We ran PBEsol on a (110)-oriented film of aluminium nitride (AlN) (ca. 11 Å thick, outermost aluminum exchanged for boron) and found that its mean distance to the nearest neighbour is 1.742 Å, its height between the outermost atoms is 8.686 Å and its distance from a replaced site to the nearest atom of the rest of the film is 1.486 Å. We ran SCAN on a (010) slab of magnesium germanium diarsenide (MgGeAs2) [Pna21] (4.2-Å-thick slab) (remark: doubtful: it includes the strain energy of another functional's geometry) and found that its surface energy is 0.55 J/m². As measured, Ta (bcc, Im-3m) has a mean surface energy of 2.9 J/m² (best value, extrapolated to 0 K). We ran PBEsol on the (111) surface of Ta [Im-3m] (6.6 Å film) and found that its surface energy is 3.06 J/m². We ran r2SCAN+rVV10 on o-zirconium ruthenium phosphide (001) (7.3-Å-thick slab) and found that its surface energy is 2.73 J/m². When tricopper germanide (Cu3Ge) [P-6m2] is calculated with PBEsol (remark: doubtful), the density of states within about 0.4 eV of the Fermi level is 0.277 states/eV per atom. In experiments on SiO2 (P42/mnm), the optical gap is 8.75 eV (single crystal, 290 K, optical absorption threshold). When α-quartz silicon(IV) oxide is calculated with HSE06@PBE, the calculated smallest direct gap is 7.971 eV. We ran HSE06@PBE on monoclinic hafnium(IV) oxide (001) (5.2-Å-thick slab) and found that its ionization energy is 8.33 eV. We ran PBEsol on a (10-11)-oriented film of elemental magnesium (Mg) (approximately 11 Å thick) and found that its calculated band gap is 0.00 eV. We ran LDA on Ge-site Zn in FeSi-type cobalt monogermanide (1-in-16 replacement) (remark: doubtful: it includes the strain energy of another functional's geometry) and found that its substitution energy is 0.26 eV. When bcc gold is calculated with PBEsol, the density of states within about 0.4 eV of the Fermi level is 0.277 states/eV per atom, the elastic constant C11 is 162.7 GPa, the elastic constant C12 is 173.2 GPa and the elastic constant C44 is 71.85 GPa. We ran PBEsol on Cd6Te5Se [P31m] and found that its electron effective mass is 0.04 electron masses. When SnGeSi4 [Cm] is calculated with PBEsol, the shortest distance between two atoms other than H is 2.349 Å.